r2SCAN+D3(BJ) gives hcp zinc metal in #194 (input structure: Cmcm, No. 63) a computed band gap of 0.0 eV. As measured, it has a band gap of 0 eV (a metal, no gap). HISS gives Ag₄AuNi in #123 (constrained to the Rh₄NiAu lattice) a computed band gap of 0.0 eV. B3PW91 predicts that tristrontium aluminate in #139 ((001) plane strained biaxially by +1.6%) has a computed band gap of 3.9 eV. Experimentally, unstrained Sr3Al2O6 (Pa-3) has a band gap of 6.3 eV. optB88-vdW gives AsBrMgSr in #129 a computed band gap of 1.5 eV. r2SCAN+rVV10 gives KAgSe in P4/nmm a computed band gap of 0.9 eV. HSE06 gives M'-lutetium orthotantalate a computed band gap of 5.8 eV. r²SCAN predicts that Pt3Tl in Pm-3m has a computed band gap of 0.0 eV. HSE12s predicts that In2Ga2PAs3 in P3m1 (at 2 GPa) has a computed band gap of 0.7 eV. rev-vdW-DF2 predicts that 2H-stannic sulfide in #164 (+2.4% axial strain in the [11-20] direction) has a computed band gap of 0.9 eV. In experiments on unstrained SnS2 (CdI2 type, berndtite, P-3m1), the band gap is 2.2 eV. HSE06 predicts that Al₂Be₂NP₅Si₂ in #1 (-3.6% [100] uniaxial strain, lateral dimensions fixed) has a computed band gap of 1.4 eV. HSE06 gives Ag₅SrZn in #119 a computed band gap of 0.0 eV. HSEsol predicts that As₃In₇P₂Sb₂ in #160 has a computed band gap of 0.0 eV. HSEsol gives Cu₂S₂SiTe in #44 (pressure: 12 GPa) a computed band gap of 1.5 eV. HSE06 predicts that AlGa₃In₂P₆ in #25 (constrained to the In₂Ga₃AlAs₆ lattice) has a computed band gap of 1.4 eV. r²SCAN gives Cl₅NbRb₂Se in #107 (pressure: 2 GPa) a computed band gap of 1.7 eV. HSE06 predicts that CaSe₃Sn₂ in #71 has a computed band gap of 0.8 eV.